First-principles data

BiThTe (Immm) by r2SCAN+rVV10 -> −Re(ε)/Im(ε) at a wavelength of 633 nm 0.00, reflectance R at λ = 633 nm 36 %
Ac2Al2I (P63/mmc) by r2SCAN meta-GGA -> electrical resistivity of a square nanowire 8 nm wide at room temperature (r2SCAN) 39.5 uOhm cm
ThSbN (No. 139), wavelength: 1064, thickness: 10 by r2SCAN meta-GGA -> smallest eigenvalue of the plasma frequency tensor 1.13 eV, reflectance R at λ = 1064 nm 64 %, −Re(ε)/Im(ε) at a wavelength of 1064 nm 1.39, CIE L* 70, red–green coordinate a* 19, colour coordinate b* 6
SbN2F7 (No. 8) by r2SCAN+D4 -> heat of formation -1.5 eV/atom
Cr2UO6 (No. 162) by derived from r2SCAN and from harmonic phonons (PBEsol) -> ρc_v (PBEsol, harmonic, 298 K) 2.88 MJ/(m³·K)
Na2CuTaO4 (P2/c) by r2SCAN meta-GGA -> volumetric mass density 5.82 g/cm^3, atomization energy per atom 5.36 eV/atom
NaAgTa2O6 (R3) by HSE06 hybrid DFT -> calculated minimum direct band gap 3.71 eV
CsCr2NS2 (No. 25) by r2SCAN+rVV10, averaged at 300 K -> avg. mh* 4.80 m₀
Y2Mg2ZnN4 (No. 194), temperature: 300 by Boltzmann equation in PET-MAD, on a structure that the potential relaxed and DFT didn't -> direction-averaged lattice thermal conductivity at room temperature from the phonon BTE with a machine-learning interatomic potential 11.12 W m-1 K-1, BTE-calculated κ_latt in the direction of easiest heat flow at room temperature (ML interatomic potential) 12.89 W m-1 K-1, lattice thermal conductivity along the least conductive direction at room temperature (BTE, machine-learned potential) 7.59 W m-1 K-1, lattice thermal conductivity anisotropy ratio κ_max/κ_min at room temperature (BTE, machine-learned potential) 1.70, isotopically pure mean κL at room temperature (MLIP, BTE) 11.55 W m-1 K-1, average phonon linewidth-to-frequency ratio at room temperature from the Boltzmann transport equation with a machine-learned interatomic potential 1.4 %
LaSF (No. 129) by r2SCAN meta-GGA -> heat of formation -3.5 eV/atom
YCd2SbO6 (No. 146) by HSE06 hybrid DFT -> heat of formation -1.9 eV/atom
Na3Ra5Pt (No. 107) by linear response in PBEsol -> electron-phonon mass enhancement parameter λ 0.20
AgTe2 (P-3m1) by r2SCAN+rVV10 -> highest Drude plasma frequency along any direction 7.79 eV, average in-plane plasma frequency 6.48 eV
TiBeB (No. 74) by PBEsol, harmonic -> minimum PBEsol ω_opt at Γ (< 0 if imaginary) 277 cm⁻¹, PBEsol wavenumber of the highest mode at q = 0 with no LO-TO correction 908 cm⁻¹, lowest phonon frequency at cell-doubling q-points (PBEsol, negative if imaginary) 58 cm⁻¹, largest imaginary phonon frequency from PBEsol (shown as negative, 0 if none) 0 cm⁻¹, highest phonon frequency calculated with PBEsol 911 cm⁻¹, mean vibrational frequency calculated with the PBEsol functional 474 cm⁻¹
WOCl3 (No. 44), no spin by r2SCAN meta-GGA -> heat of formation -1.4 eV/atom; vs measured: WOCl3 (phase not stated): formation enthalpy -694.1 kJ/mol, or -1.439 eV/atom (single crystal)
Zr2SiAs3 (P-4m2) by r2SCAN meta-GGA -> frequency of the lowest-lying optic mode at the zone centre 75 cm⁻¹, ω_max(Γ) without LO-TO splitting 289 cm⁻¹
LuGaC (Cmcm) by r2SCAN meta-GGA -> smallest principal plasma frequency 1.95 eV, highest Drude plasma frequency along any direction 3.70 eV, rms group velocity of electrons at the Fermi energy 6.17 10⁵ m/s, ρλ product 41.9 10⁻¹⁶ Ω m², ρλ along the best axis 26.2 10⁻¹⁶ Ω m², ρ0λ along the worst transport axis 67.9 10⁻¹⁶ Ω m²
TlInCl2 (No. 12) by r2SCAN meta-GGA -> electron band mass 0.32 m₀
Hg2AsCl (No. 10) by r2SCAN+D4 -> electron band mass 0.10 m₀
SrB4O7 (No. 31) by at 0 K, r2SCAN -> largest clamped electro-optic coefficient 0.82 pm/V, constant-strain EO figure of merit n³r in the most favorable direction 4.3 pm/V, largest clamped electro-optic figure of merit n³r/ε with ε along the field 0.46 pm/V
SrBi (No. 194) by DFT (PBE) -> volumetric mass density 6.10 g/cm^3, E_hull (compound itself excluded from the hull) 5 meV atom⁻¹, atomization energy per atom 2.91 eV/atom, DOS(EF) 0.31 per eV per atom
Na2TiBr6 (No. 148) by r2SCAN+rVV10 -> heat of formation -1.5 eV/atom
HfNiBe (P-6m2), wavelength: 1064, thickness: 10 by r2SCAN, for the best-conducting or the mean polarisation -> energy ħω_pl of the lowest plasma resonance (highest-conductivity or mean polarisation) 17.85 eV
CaPbSb2Br4 (No. 11) by r2SCAN+rVV10 -> m*_DOS,e 0.48 m₀, electron effective mass in the lightest direction 0.18 m₀, electron effective mass in the heaviest direction 9.21 m₀, splitting between the lowest and next conduction bands at the conduction band minimum 0.31 eV, hole DOS mass 3.86 m₀, lowest hole effective mass in any crystal direction 2.89 m₀
RaGaSiH (No. 186) by r2SCAN meta-GGA -> volumetric mass density 6.12 g/cm^3, E_hull (compound itself excluded from the hull) 42 meV atom⁻¹, atomization energy per atom 3.23 eV/atom
NaSc4P4 (No. 139) by r2SCAN meta-GGA -> V/N 21 A^3/atom
CsBiRe2O9 (P-1) by r2SCAN meta-GGA -> total (electronic + ionic) dielectric constant 8
Fe4(OH)F7 (No. 1) by r2SCAN+U -> heat of formation -2.3 eV/atom
AuScO2 (No. 166) by HSE06 hybrid DFT -> calculated minimum direct band gap 2.95 eV
Tl2Cu2ThTe4 (C2/m) by r2SCAN+rVV10 -> total (electronic + ionic) dielectric constant 24
Tm4Ni2InGe4 (C2/m) by the Hubbard-I limit (on PBEsol, with multiplets scaled to measurement) -> valence of the f ion in the Hubbard-I limit 3, energy to transfer an electron from the valence band to the f shell (Hubbard-I) 1.9 eV
Rb2AuTl (No. 225) by DFT (PBEsol) -> transport spin polarisation Pt (negative for minority spin) 0.0 %